r2SCAN+D3(BJ) run on monoclinic HfZr2TiTe8 (P2/m, No. 10) finished: average volume per atom = 29.8 Å^3/atom
r2SCAN+SOC run on trigonal Ba2Zn6In (P-3m1, No. 164) finished: average volume per atom = 23.0 Å^3/atom
SevenNet-0 (machine-learned potential) run on tetragonal YbSb2O4Cl (P4/mmm, No. 123) finished: average volume per atom = 15.4 Å^3/atom
PBEsol run on tetragonal YMn2Si2 (I4/mmm, No. 139) finished: average volume per atom = 15.1 Å^3/atom
r2SCAN run on monoclinic Pt8PdAl2 (C2/m, No. 12) finished: average volume per atom = 14.9 Å^3/atom
PET-OMat-S (machine-learned potential) run on Pu4BiSb3 (Pm-3m) finished: average volume per atom = 31.3 Å^3/atom
PBEsol run on cubic Ra2LuMoO6 (Fm-3m, No. 225) finished: average volume per atom = 14.5 Å^3/atom
PET-MAD-S 1.6 (machine-learned potential) run on Ru4Pt3 (I4/mmm) finished: average volume per atom = 14.2 Å^3/atom
r2SCAN+D4 run on rhombohedral strontium iodide (R-3m, No. 166) finished: average volume per atom = 46.5 Å^3/atom [expt.: SrI2 (Pbca): volume 41.18 Å³/atom (diffraction)]
SevenNet-l3i5+D3(BJ) (machine-learned potential) run on tetragonal Cs10AgAuO4Te2 (I4/mmm, No. 139) finished: average volume per atom = 38.9 Å^3/atom
rev-vdW-DF2 run on monoclinic BaTeS (P2_1/m, No. 11) finished: average volume per atom = 32.7 Å^3/atom
PBEsol run on L12 Ni3Ge finished: average volume per atom = 10.9 Å^3/atom
r2SCAN run on tetragonal LiAgF2 (P4/mmm, No. 123) finished: average volume per atom = 13.0 Å^3/atom
MACE-MPA-0 (machine-learned potential) run on monoclinic La2PdSn4 (Pm, No. 6) finished: average volume per atom = 27.5 Å^3/atom
HSE06 run on orthorhombic vanadium pentoxide (Pmmn, No. 59) (remark: doubtful: it relaxed to a cell whose proportions differ from the given one's by over 8%) finished: average volume per atom = 13.8 Å^3/atom [expt.: volume 12.65 Å³/atom (diffraction)]
r2SCAN run on triclinic Sr2Pt8SbP11 (P1, No. 1) finished: average volume per atom = 18.0 Å^3/atom